Simulation summary

compound	space group	system	theory	remark	result	experimental value
TiNiFe$_{2}$Ir$_{2}$Al$_{2}$	P$\bar{4}$m2, #115	-	WC	not the ground state	average volume per atom 12.7 Å^3/atom	-
Al$_{4}$InGaN$_{2}$	P$\bar{6}$m2, #187	-	r²SCAN+SOC	-	DOS near E$_{F}$ (about ±0.2 eV) 0.169 states/eV per atom	-
CoRuSb$_{2}$	P2$_{1}$/m, #11	-	PBEsol+DMFT	-	highest long-lived on-site d-electron moment in the paramagnetic (PM) phase 0.123 μ_B; max. instantaneous d moment 1.411 μ_B; m*/m$_{band}$ 1.268	-
Ru2Hf2C3	C2/m	+2.25% uniaxial strain along [001]	SevenNet-l3i5 (machine-learned potential)	-	average volume per atom 12.7 Å^3/atom	-
Ge₂MgO₇Ti	C2	-	HSE	-	density 4.284 g/cm3; avg. NN distance r$_{NN}$ 1.778 Å; unit-cell parameter a 6.586 Å; length of lattice vector b 8.250 Å; c 4.847 Å; lattice angle β of the conventional cell 104.2 degrees	-
Ag$_{5}$Au$_{2}$	I4/mmm, #139	-2% biaxial strain in the (100) plane	HSE	doubtful: the k-mesh, or the interpolation on it, may be too coarse	DOS near E$_{F}$ (about ±0.2 eV) 0.207 states/eV per atom	-
TiAu$_{4}$	I4/m, #87	+1% biaxial strain in the (001) plane	r²SCAN	-	out-of-plane strain normal to (001) -1.581 %	-
HgCd$_{3}$S$_{3}$Te	R3m, #160	-	B3PW91	-	calculated lowest direct band-gap energy E$_{dir}$ 0.562 eV	-
Ba$_{2}$CdN$_{2}$	I4/mmm, #139	-	r²SCAN	doubtful	electron effective mass m* 0.77 mₑ	-
Rb2InGaAs2O	Cm	at 4 GPa	GLLB-SC	-	electron effective mass m* 0.31 mₑ	-
NaLiZrF$_{6}$	P312, #149	-	GGA-PBEsol	-	average volume per atom 12.5 Å^3/atom	-
BeCdHgSe$_{3}$	P3m1, #156	-1% biaxial strain in the (0001) plane	HSE	-	electron effective mass m* 0.11 mₑ	-
Kr	Im$\bar{3}$m, #229	-	rSCAN	-	electron effective mass m* 0.53 mₑ	Kr (solid, Fm-3m): electron mass = 0.5 m_e (from Wannier series of methyl iodide impurity, impurity absorption spectra)
CsNiO$_{2}$	Cmcm, #63	spins alternating (001) planes	HSE	-	magnetic moment per atom 0.00 μB per atom	-
HfTiRhCu3	P4mm	-	r²SCAN	-	average volume per atom 14.4 Å^3/atom	-
O1-NiO$_{2}$	P$\bar{3}$m1, #164	+0.8% uniaxial strain along [1-100]	MGGAC	doubtful	electron effective mass m* 0.92 mₑ	-
PtNi3SiGe	P-6m2	on the lattice of CoNi3SiGe	GGA-PBEsol	-	DOS near E$_{F}$ (about ±0.2 eV) 0.506 states/eV per atom	-
AuVS2	R-3m	-	PET-MAD-S 1.6 (machine-learned potential)	-	Hill-averaged shear modulus G$_{H}$ 49.45 GPa; E$_{Hill}$ 126.5 GPa; single-crystal elastic constant C11 139.6 GPa; single-crystal elastic constant C12 44.10 GPa; single-crystal elastic constant C13 49.76 GPa; single-crystal elastic constant C33 372.7 GPa	-
graphite (C)	P6$_{3}$/mmc, #194	-	rVV10	-	average volume per atom 8.9 Å^3/atom	volume = 8.82 Å³/atom (diffraction)
InNbO4	P2/c	+1% uniaxial strain along [010]	PET-OMat-S (machine-learned potential)	-	average volume per atom 12.7 Å^3/atom	unstrained InNbO4 (P2/c): volume = 11.96 Å³/atom (diffraction)
Hg$_{5}$Se$_{4}$Te	R3m, #160	-	GGA-PBEsol	-	average volume per atom 30.1 Å^3/atom	-
HfZr$_{3}$STe$_{7}$	P3m1, #156	at 6 GPa	HSE12	-	DOS near E$_{F}$ (about ±0.4 eV) 0.191 states/eV per atom	-
YMn2SnSi	I4mm	+2% uniaxial strain along [110], other dimensions held	GGA-PBEsol	-	DOS near E$_{F}$ (about ±0.4 eV) 0.579 states/eV per atom; largest local spin magnetic moment μ$_{spin}$ 2.197 μ_B; strain energy 4.499 meV per atom; longitudinal stress in uniaxial tension (+) or compression (−) 4.196 GPa	-
Ta$_{3}$Nb$_{2}$CN$_{4}$	P3m1, #156	-	r²SCAN	-	formation energy per atom -1.14 eV atom⁻¹	-
Hf$_{6}$SnBi$_{2}$	P$\bar{6}$2m, #189	+3% uniaxial strain along [0001]	r²SCAN	-	DOS near E$_{F}$ (about ±0.2 eV) 0.344 states/eV per atom; strain energy 6.877 meV per atom; longitudinal stress in uniaxial tension (+) or compression (−) 3.283 GPa	-
RbMgSb	P4/nmm, #129	-	GGA-PBEsol	-	Debye temperature from elastic constants 195.2 K	-
TaIrCuIn	F$\bar{4}$3m, #216	-	r²SCAN	-	B$_{0}$ 209 GPa	-
SrCaHf2O6	P4/mmm	-	SevenNet-0 (machine-learned potential)	-	B$_{0}$ 167 GPa	-
NbV2Se4Te2	P3m1	on the lattice of NbMo2Se4Te2	PBEsol+DMFT	-	highest long-lived on-site d-electron moment in the paramagnetic (PM) phase 0.670 μ_B; max. instantaneous d moment 1.912 μ_B; m*/m$_{band}$ 1.427	-
BaCaRh$_{4}$In$_{2}$	P2/m, #10	-	SG4	-	DOS near E$_{F}$ (about ±0.2 eV) 0.766 states/eV per atom	-
Na$_{3}$Sr$_{3}$Sb$_{2}$Bi	P$\bar{6}$2m, #189	-	HSE	-	formation energy per atom -0.92 eV atom⁻¹	-
AuCu4Ni2	P-1	-	HSE	-	average volume per atom 12.3 Å^3/atom	-